Calculated properties

In experiments on Mg4Nb2O9 (P-3c1), the formation enthalpy is -4424 kJ/mol (powder, DSC heat of reaction of MgO with Nb2O5). According to PBEsol, trigonal Mg4Nb2O9 [P3, trigonal] has an E_form of -2.7 eV/atom.

At the PBEsol level, orthorhombic La3Rh2CdGa2 [Amm2, orthorhombic] shows an E_form of -0.6 eV/atom.

According to PET-OMat-S (machine-learned potential), cubic MnCo2 [Fd-3m, cubic] has an E_form of 0.0 eV/atom.

According to PBEsol, Sr2NiPdSe4 [C2/m] has an E_form of -1.1 eV/atom.